Calculated properties

Calculations on the YScIn2N4(010) surface [P21/m, monoclinic] (6.6 Å film) with GGA-PBEsol yield an electron affinity of 3.90 eV. With HISS, we obtain for a neutral Se-site vacancy (VSe) in Sr2Cu3Se2O2 [I4/mmm, tetragonal] (36-atom cell) (remark: doubtful: a missing or small moment may come from starting with too little spin, or none) a density of states within about 0.4 eV of the Fermi level of 0.134 states/eV per atom. Calculations on the (100) surface of AgCu2Al2 [P4/mbm] (10.7 Å film) with GGA-PBEsol yield a calculated band gap of 0.00 eV. Calculations on CuTaNbSb3 [I212121, orthorhombic] with optB86b-vdW (remark: doubtful: it includes the strain energy of another functional's geometry) yield an energy of mixing from CuNb2Sb3 and CuTa2Sb3 in the P-4m2 structure of -1.283 meV/atom. When CdP2 (Pna21) is measured, a = 9.9, b = 5.408, c = 5.171 Å (diffraction, on the paper's own axes). Calculations on CdP2 [Pna21] with r2SCAN meta-GGA yield a lattice constant a of 9.931 Å, a lattice constant b of 5.434 Å and a lattice constant c of 5.202 Å. Calculations on a neutral Sc-site vacancy (VSc) (site 1 of 2) in ordered YSc1.5Ga0.5N3 [C2/m, monoclinic] (36-atom cell, from the pure elements) with GGA-PBEsol (remark: doubtful: it relaxed to a cell whose proportions differ from the given one's by over 8%) yield a formation energy of 8.14 eV. Calculations on the (001) surface of ScHfZr2 [Pnma] (12.8 Å film) with HSE06 hybrid DFT (remark: doubtful: it includes the strain energy of another functional's geometry) yield a surface energy of 1.86 J/m². With HSE12s, we obtain for a thin (100)-oriented layer of K2CdSiTe4 (about 13 Å thick (on the ordered crystal's own axes), with S for the outermost Te) a calculated band gap of 2.41 eV.